First-principles data

Compound	Space group	Case	Theory	Remark	Result	observed
rhombohedral Sc2O3 (scandium sesquioxide)	No. 160	-	DFT (PBEsol)	-	calculated energy gap 2.95 eV	Sc2O3 (Ia-3): band gap = 6.3 eV
cubic Mn4Zn3Pd	No. 229	-	WC	-	DOS within ~0.4 eV of EF 0.636 states/eV per atom; maximum local spin moment 3.401 μB	-
monoclinic RuNiSi2	No. 4	-	DFT (PBE)	-	ΔHf -0.58 eV/atom	-
hexagonal InAlTe3	No. 194	-	PET-OMat-S (machine-learned potential)	-	mean atomic volume 32.5 Å³ per atom	-
monoclinic Pd2Ni2SiGe3	No. 6	-	DFT (PBE)	-	minimum first-shell distance around Ge 2.356 Å; largest Ge–ligand distance in the first coordination shell 2.793 Å	-
Pb2BiTaO6	P4/mmm	-	MACE-MPA-0 (machine-learned potential)	-	mean atomic volume 15.6 Å³ per atom	-
tetragonal ZrTaCN	No. 123	-	DFT (PBEsol)	-	second-order elastic constant C13 113.5 GPa; second-order elastic constant C33 621.3 GPa; second-order elastic constant C44 152.7 GPa; Poisson's ratio from the Hill-averaged bulk and shear moduli 0.236; aggregate compressional wave velocity VP 7.182 km s⁻¹; shear sound speed (polycrystalline) 4.223 km s⁻¹	-
PtO2 (platinic oxide)	-	freestanding sheet	DFT (r2SCAN)	-	electron affinity (EA) 5.31 eV	-
cubic Ni (nickel)	No. 229	-	DFT (PBE)	-	net magnetic moment μ 0.53 μB/atom	Ni (bcc, Im-3m): saturation moment per atom = 0.52 μB (film under 3.5 nm thick on GaAs(001))
orthorhombic TaSi2C3	No. 44	+3% (001) biaxial strain	rev-vdW-DF2	-	DOS within ~0.2 eV of EF 0.224 states/eV per atom; total energy per atom referenced to zero strain 20.70 meV per atom; mean in-plane stress (negative in compression) 9.015 GPa	-
triclinic MgTiS3	No. 1	under +2.25% shear between [100] and [010]	MACE-MPA-0 (machine-learned potential)	-	total energy per atom referenced to zero strain 1.000 meV per atom; shear stress σs 0.703 GPa	-
tetragonal RbAgCuBr4	No. 131	+2% (100) biaxial strain	DFT (PBEsol)	-	mean atomic volume 35.2 Å³ per atom	-
wurtzite magnesium telluride	-	-	DFT (PBEsol)	without LO-TO splitting	highest phonon wavenumber at q = 0 (without LO–TO splitting) 260 cm⁻¹	-
monoclinic In3ScN4	No. 6	-	DFT (PBEsol)	-	mean atomic volume 15.1 Å³ per atom	-
trigonal CoTe2 (cobalt ditelluride)	No. 164	-	DFT-LDA	-	ΔHf -0.20 eV/atom	CoTe2 (Pnnm): formation enthalpy = -19.5 kcal/mol (measured at 603-723 K, corrected to 298 K with estimated heat capacity change, emf cell)
cuprite red copper oxide	-	+2.4% (110) biaxial strain	DFT-LDA	-	lowest Γ-point phonon frequency excluding acoustic modes (imaginary reported as negative) 51.61 cm⁻¹	-